Simulation summary

Compound	Space group	Case	Functional	Remark	Result	experimental value
BaSr4Ca8	C2/m	(100) surface, 12.6 Å film	PBEsol	-	WF 2.7 eV	-
CdMn2Br6	-	sheet	LDA	-	electron affinity 4.7 eV	-
Ca4PdAg	P4/mcc	(101) surface, 9.5 Å film	r²SCAN+rVV10	-	WF 2.9 eV	-
(11$\bar{2}$0)-oriented hexagonal Ru$_5$Pt surface	P$\bar{6}$m2	4.1 Å film	PBEsol	-	surface energy 3.3 J m-2	-
trigonal Hf$_3$Co$_2$Zn$_3$	P31m	neutral N$_\text{i}$, 24-atom cell	HSE06	-	mean density of states in a window of roughly ±0.4 eV centred on E$_F$ 0.471 states/eV per atom	-
germanium oxide	-	(001) thin film, about 10 Å thick, with S for the outermost O	HSE06	-	electron affinity 4.5 eV	-
hexagonal Co$_3$Ni	P$\bar{6}$m2	-	HSE06	doubtful: the run may have ended in a false, metastable or unconverged electronic or spin state	mean density of states in a window of roughly ±0.4 eV centred on E$_F$ 0.370 states/eV per atom; spin polarization P close to the Fermi level -50.24 %; maximum local spin moment 2.007 μB	-
(101)-oriented tetragonal zinc aluminum selenide surface	I$\bar{4}$2m	14.6 Å film	HSE06	-	calculated minimum vertical band gap 3.030 eV	bulk ZnAl2Se4 (I-4): band gap = 3.52 eV (13 K, optical energy gap)